DFT results

PBE+D3(BJ) predicts that rhombohedral cadmium chloride (CdCl₂) in R-3m (+4.5% biaxial (0001) strain at constant perpendicular cell length) (remark: without LO-TO splitting) has a highest Γ-point phonon frequency of 205 cm^-1.
GGA-PBEsol gives Te2MoO9 in P4/mmm a formation energy from the elements of -1.17 eV atom⁻¹.
rev-vdW-DF2 predicts that tetragonal Cd₂ZnO₃ in P4mm has an average DOS within approximately ±0.4 eV of the Fermi level of 0.085 states/eV per atom.
PBE0@PBE gives Ge2COS in Cc (-1.5% biaxial strain in the (001) plane) a calculated band gap Eg of 3.35 eV.
GGA-PBEsol gives tetragonal Pb₂BiVO₆ in P4/mmm (remark: not the ground state) a cell length a of 4.164 Å, a c-axis lattice parameter of 8.113 Å, a D_calc of 9.095 g/cm3 and an average nearest-neighbor distance ⟨dNN⟩ of 2.117 Å.
r²SCAN gives tetragonal Sc₂AlN₃ in I4/mmm (uniaxially strained by +1% along [110]) a strain energy of 1.052 meV/atom and a tension-positive uniaxial stress of 3.215 GPa.
GGA-PBE gives orthorhombic Ta₂NbSi₆ in C222 (+0.8% isotropic strain within the (100) plane) a cell length a of 4.794 Å, a b-axis lattice constant of 8.402 Å, a c-axis lattice parameter of 6.659 Å, a D_calc of 7.717 g/cm3, an average nearest-neighbor distance ⟨dNN⟩ of 2.603 Å and a minimum distance from Si to its nearest neighbors of 2.586 Å.
HSE06@PBE predicts that rhombohedral Ba₂BiSbO₆ (+0.8% isotropic strain within the (10-10) plane) has a calculated min. direct gap of 4.050 eV.
GGA-PBE gives trigonal Ta₃Mo₂CrN₆ in P3m1 an average DOS within approximately ±0.4 eV of the Fermi level of 0.437 states/eV per atom.
GGA-PBEsol predicts that hexagonal InNbC₂ in P6₃mc (-1.5% isotropic strain within the (0001) plane) has a mh* (harmonic average over directions) of 0.776 m_0, a strain energy of 6.168 meV/atom and an average of the two in-plane principal stresses (tension taken as positive) of -4.321 GPa.
GGA-PBEsol predicts that monoclinic K₄AgAuBi₂ in C2/m (+0.5% isotropic strain within the (100) plane) has a volume per atom of 34.6 Å3/atom.
PBE+D3 gives tetragonal Li₄SrSe₂I₂ in P4/mmm a mh* (harmonic average over directions) of 0.654 m_0, a modulus of rigidity (Hill average) of 11.41 GPa, a Young's modulus (Voigt–Reuss–Hill average) of 29.73 GPa, a single-crystal elastic constant C11 of 43.07 GPa and a single-crystal elastic constant C12 of 20.86 GPa.
As measured, HgTe (F-43m) has a band gap of 0 eV (a semimetal, at an unstated temperature). GW (G0W0 from PBEsol) gives cinnabar mercury telluride in P3₁21 a calculated band gap Eg of 0.58 eV.
optB88-vdW gives Pt3PdGeSi3 in Pm (+3% biaxial strain in the (100) plane) an average DOS within approximately ±0.2 eV of the Fermi level of 0.314 states/eV per atom, a strain energy of 17.80 meV/atom and an average of the two in-plane principal stresses (tension taken as positive) of 5.927 GPa.
When unstrained ZnO (P63mc) is measured, the volume is 11.90 Å³/atom (293 K, diffraction). GGA-PBE predicts that wurtzite zinc oxide (uniaxially strained by -0.8% along [1-100]) has a volume per atom of 12.3 Å3/atom.
GGA-PBEsol predicts that MgCd5S6 in P3m1 has a volume per atom of 24.4 Å3/atom.
GFN1-xTB (tight binding) gives orthorhombic SnGeSi₄ in Imm2 (+0.5% isotropic strain within the (001) plane) a volume per atom of 24.0 Å3/atom.
r²SCAN predicts that monoclinic In₃GaN₃As in Pm has a volume per atom of 17.2 Å3/atom.
PET-OMAD-S (machine-learned potential) predicts that tetragonal Ba₂TiSnO₆ in P4/mmm (-2% isotropic strain within the (001) plane) has a strain energy of 11.24 meV/atom and an average of the two in-plane principal stresses (tension taken as positive) of -7.059 GPa.
When unstrained NaH (Fm-3m) is measured, the volume is 14.53 Å³/atom (diffraction). LDA predicts that NaH in Fm-3m (+2% biaxial strain in the (001) plane) has a volume per atom of 13.3 Å3/atom.
GGA-PBEsol gives MoGeSi in I4mm (+3% biaxial strain in the (001) plane) a cell length a of 3.343 Å, a c-axis lattice parameter of 7.923 Å, a D_calc of 7.376 g/cm3, an average nearest-neighbor distance ⟨dNN⟩ of 2.605 Å, a minimum distance from Si to its nearest neighbors of 2.588 Å and a maximum first-shell bond length around silicon of 2.734 Å.
GGA-PBEsol gives orthorhombic tantalum(V) nitride (Ta₃N₅) in Imm2 (-1.5% isotropic strain within the (001) plane) a mh* (harmonic average over directions) of 0.428 m_0, a strain energy of 9.024 meV/atom and an average of the two in-plane principal stresses (tension taken as positive) of -8.689 GPa.
r²SCAN gives trigonal GaAl₂Sb₃ in P3m1 a volume per atom of 29.2 Å3/atom.
GGA-PBEsol gives cubic perovskite CsCaF3 in Pm-3m (+3% biaxial strain in the (001) plane) (remark: doubtful) a mh* (harmonic average over directions) of 3.740 m_0.